First-principles data

HSE06 predicts that Ba2GeS4 (Ama2) has a theoretical minimum vertical band gap of 3.893 eV.
r²SCAN+rVV10 gives indium(III) phosphate (#141) an electron band mass of 0.36 m_0.
HSE06 gives Sn3GeSi2 (#2) (remark: doubtful) a theoretical energy band gap of 0.4 eV.
PBEsol predicts that K3F2Br (#71) has an ε∞ (isotropic average) of 2.263 and an isotropically averaged refractive index n(λ → ∞) of 1.504.
LDA predicts that H3OBr (#160) (remark: doubtful: it relaxed to a cell whose proportions differ from the given one's by over 8%) has a wavenumber of the lowest-lying optical phonon at the Brillouin zone centre (negative if imaginary) of 173.0 cm^-1.
r²SCAN0 predicts that wurtzite zinc telluride (#186) ((0001) plane strained biaxially by +2.4%, remaining dimensions unchanged) has a theoretical energy band gap of 3.0 eV. When ZnTe (P63mc) is measured, the band gap is 2.3 eV (nanostructure, micro-photoluminescence of single nanowires at room temperature).
rMGGAC predicts that AcAg2BS4 (#23) has a reciprocal of the direction-averaged inverse hole effective mass of 0.491 m_0.
r²SCAN gives ZnCdSe2 (P4/mmm) (remark: without LO-TO splitting) a highest-frequency Γ mode without LO–TO splitting of 179 cm^-1.